Calculated properties

WC gives InO₃Sc in R3m a CBM effective mass of 0.29 m_e.
DFT (PBE) gives Ba₆In₅N in R3̄c an a of 8.280 Å, a lattice parameter c of 44.67 Å, a density of 5.305 g/cm3, a ⟨dNN⟩ of 2.922 Å, a shortest N nearest-neighbour distance of 2.789 Å and a maximum first-shell bond length around nitrogen of 2.789 Å. Experiment gives Ba6In5N (R-3c) a = 8.234, c = 44.12 Å (293 K, diffraction).
PET-MAD-S 1.6 (machine-learned potential) predicts that LiNa₃Nb₄O₁₂ in C2 (ε_biax = -0.75% in the (001) plane) has an energy difference ΔE with respect to the unstrained lattice of 1.196 meV per atom and a mean in-plane stress (negative in compression) of -1.909 GPa.
DFT (PBE) predicts that Ge₂N₂O in Cmc2₁ has a formation enthalpy of -0.52 eV atom⁻¹.
GFN1-xTB (tight binding) gives Si2CGe in R3m (+1.5% uniaxial strain along [0001]) a density of states at the Fermi level of 0.142 states/eV per atom, an energy difference ΔE with respect to the unstrained lattice of 2.573 meV per atom and a σ (uniaxial, tension positive) of 3.240 GPa.
DFT (PBE) gives KGaF₄ (potassium tetrafluorogallate) in I4̄m2 a mean atomic volume of 17.3 Å^3/atom. In experiments on KGaF4 (Pnma), the volume is 14.56 Å³/atom (diffraction).
MACE-MPA-0 (machine-learned potential) gives AlGa₃O₉Ti₂ in P3̄m1 (remark: without LO-TO splitting) a highest Γ-point phonon frequency of 903 cm⁻¹.
PET-OMAD-S (machine-learned potential) gives HgTe₂Zn in P3m1 (ε_biax = +1.5% in the (0001) plane) a mean atomic volume of 31.8 Å^3/atom.